{"formula": "KZn15S15Cl", "sg": "Pm", "xc": "r²SCANh", "mean atomic volume [Å³ per atom]": 20.6}
{"formula": "LiLa12Sn2VO24", "sg": "R3", "xc": "DFT (r2SCAN)", "mean atomic volume [Å³ per atom]": 17.0}
{"formula": "K2NiO2", "sg": "I4/mmm", "xc": "DFT (r2SCAN)", "mean atomic volume [Å³ per atom]": 19.6, "measured": "volume = 20.06 Å³/atom (diffraction)"}
{"formula": "Ge6NiSc2", "sg": "C2/m", "xc": "BEEF-vdW", "mean atomic volume [Å³ per atom]": 18.1}